First-principles data

crystal, symmetry, case, method, remark, result, measured
alpha-silicon nitride, -, -1% equibiaxial strain in (101̄0), GFN1-xTB (tight binding), -, calculated minimum direct band gap 4.768 eV, "unstrained Si3N4 (P31c): optical gap 5.6 eV (powder, diffuse reflectance edge)"
PrBiTe2Cl2, P4mm, -, PBE+D3(BJ), -, lattice parameter along the a axis 4.460 angstrom; unit-cell parameter c 8.245 angstrom; calculated density 6.846 g cm⁻³; average nearest-neighbor distance 2.921 angstrom, -
chromium tribromide, #148, -0.5% equibiaxial strain in (0001), vdW-DF-C09, -, hole effective mass m_h* harmonically averaged over directions 2.656 m₀; max. atomic spin moment m_s 3.061 Bohr magnetons, "unstrained CrBr3 (rhombohedral layered, R-3): ordered moment 2.74 μB (for Cr, 6 K, neutron powder diffraction)"
Ba₃Hf₂O₉Zr, #123, "+3% [001] uniaxial strain, lateral dimensions fixed", PET-MAD-S 1.6+D3(BJ) (machine-learned potential), -, strain energy 12.19 meV per atom; uniaxial stress σ (positive in tension) 8.451 GPa, -
CoAs2P2, P21/c, -, PBE, -, magnetic moment 0.00 Bohr magnetons per atom, -
antimony telluride, -, isolated sheet, LDA, -, min. optical phonon freq. at Γ (imag. as negative) 48.96 cm⁻¹, -
3R-tantalum diselenide, -, relaxed from R3m polymorph 1, PBE+D3(BJ), -, calculated band gap 0.00 eV, "band gap 0 eV (a metal, no gap)"
Bi₂Mn₂O₇Rb₂, #164, -, PBE+U, -, volume 21.8 Å³ per atom, -
sodium bromide, #225, with the lattice vectors of AgBr, r2SCAN, -, average nearest-neighbor distance 2.893 angstrom; average distance from the Na site to its 6 nearest neighbors 2.893 angstrom, -
Pb2SnCd2S5, R3m, -, PW91, -, enthalpy of formation -0.51 eV/atom, -
Cd4HgS2Te3, Cm, -2% biaxial strain in the (100) plane, Stillinger-Weber (force field), -, volume 29.3 Å³ per atom, -
F₂STi, #123, with the lattice vectors of HfSF₂, PBEsol, -, Voigt–Reuss–Hill shear modulus 39.79 GPa; aggregate Young's modulus Y (VRH) 91.03 GPa; C11 108.5 GPa; C12 -2.50 GPa; C13 5.43 GPa, -
AlP, P-6m2, -, GFN1-xTB (tight binding), -, volume 18.2 Å³ per atom, -
L10 iron palladium, -, ferromagnetic configuration, r2SCAN+rVV10, -, calculated band gap 0.00 eV, -
greenockite (cadmium sulfide), -, -, PET-OMat-S (machine-learned potential), without LO-TO splitting, highest optical phonon frequency at Γ 281 cm⁻¹, "CdS (F-43m): highest zone-centre phonon 246 cm⁻¹ (film, 4.1 nm, 100 K, in situ resonant Raman)"
Ti3Al5, Pmmm, +3% biaxial strain in the (001) plane, PBE, -, volume 16.6 Å³ per atom, -
fluorite-type cobalt disilicide, #225, -2% equibiaxial strain in (001), SevenNet-0 (machine-learned potential), -, min. optical phonon freq. at Γ (imag. as negative) 201.4 cm⁻¹, -
Ca₂Cu₃O₆Sr, #65, -, MACE-MPA-0 (machine-learned potential), -, Voigt–Reuss–Hill shear modulus 66.18 GPa; aggregate Young's modulus Y (VRH) 168.2 GPa, -
GePb₃, #115, -, PBE, -, lattice parameter along the a axis 4.740 angstrom; calculated density 7.477 g cm⁻³; average nearest-neighbor distance 2.881 angstrom; shortest bond length from Ge to its first coordination sphere 2.833 angstrom; d_max from Ge to its first coordination shell 2.833 angstrom, -
O₄SiSn, #4, "+1.5% [001] uniaxial strain, lateral dimensions fixed", PBE, -, calculated minimum direct band gap 2.970 eV, -
CaCd₂P₂, #164, pressure: 3 GPa, PBE+D3, -, electron effective mass m* 0.15 m₀, -
CoO₄Pb₂Zn, #123, -, r2SCAN, doubtful: it includes the strain energy of another functional's geometry, enthalpy of formation -1.02 eV/atom, -
CdSSe₂Sn₂, #156, -, PBEsol, -, calculated band gap 0.00 eV, -
siderite (FeCO3), R-3c, -, PBEsol, -, volume 9.4 Å³ per atom, volume 9.76 Å³/atom (diffraction)
MoN₂V, #123, -, PBEsol, -, electronic density of states near the Fermi level (within about 0.2 eV) 0.748 states/eV per atom; ⟨v_F⟩ 4.279 10⁵ m/s, -
GaAlSb2, F-43m, -, LDA, doubtful: the gap is so narrow that the bands may be inverted, electron effective mass m* 0.03 m₀, -
Ba2PbNb3O9, P4/mmm, -, SevenNet-0 (machine-learned potential), -, volume 14.2 Å³ per atom, -
AgAuSb₂, #65, pressure: 1.5 GPa, LDA, -, electronic density of states near the Fermi level (within about 0.2 eV) 0.385 states/eV per atom; ⟨v_F⟩ 12.22 10⁵ m/s, -
argutite (germanium dioxide), -, -, rSCAN, -, hole effective mass m_h* harmonically averaged over directions 1.314 m₀, -
Sc3AlN4, Cmmm, -, LDA, doubtful: it includes the strain energy of another functional's geometry, enthalpy of formation -2.09 eV/atom, -
AlB₅N₆, #8, pressure: 16 GPa, LDA, -, volume 6.2 Å³ per atom, -
Ru2Ga, P63/mmc, on the lattice of Ni2Ga, LDA, -, electronic density of states near the Fermi level (within about 0.2 eV) 1.198 states/eV per atom, -